MgCd2O3 (P-3m1) by HSE06 hybrid DFT -> calculated VBM–CBM gap 2.04 eV
MgPdScSn (F4̄3m, #216) by r2SCAN+rVV10 -> calculated VBM–CBM gap 0.00 eV
BSe (R3̄m, #166) by vdW-DF3-opt2 -> calculated VBM–CBM gap 1.78 eV
trirutile-type MgO₆Ta₂ by HSE06 hybrid DFT -> calculated VBM–CBM gap 4.44 eV [measured: band gap = 4.28 eV (absorption edge in optical transmission)]
Li₉NTe₃ (Pm3̄m, #221) by DSH -> calculated VBM–CBM gap 3.16 eV
At₃Ca₅P₃Sr (Cm, #8), at 6 GPa by r2SCAN meta-GGA -> calculated VBM–CBM gap 1.72 eV
GaKSi (P6̄m2, #187) by HSE06 hybrid DFT -> calculated VBM–CBM gap 0.54 eV
CsRbLi4AsP (Pmm2) by GGA-PBEsol -> calculated VBM–CBM gap 0.73 eV
Se₂TeZn₃ (P3m1, #156) by r2SCAN meta-GGA -> calculated VBM–CBM gap 1.02 eV
GaRhRuSc (F4̄3m, #216) by HISS -> calculated VBM–CBM gap 0.00 eV
MgZnCd5Te7 (Cm), at 2 GPa by GGA-PBEsol -> calculated VBM–CBM gap 1.04 eV
CaF2-type NiSi₂, +1.2% biaxial strain in the (111) plane by HSE06 hybrid DFT -> calculated VBM–CBM gap 0.00 eV
Ga₂PdY₃ (P4/mmm, #123) by HSE06 hybrid DFT -> calculated VBM–CBM gap 0.00 eV
B₃V₂ (Cmcm, #63), -1% biaxial strain in the (001) plane by HSE06 hybrid DFT -> calculated VBM–CBM gap 0.00 eV
Ca3Cu2O5 (Immm) by r2SCAN meta-GGA -> calculated VBM–CBM gap 0.00 eV
Hg₃S₅SeZn₃ (P3m1, #156), on the lattice of Cd3Zn3S5Se by r2SCAN meta-GGA -> calculated VBM–CBM gap 0.76 eV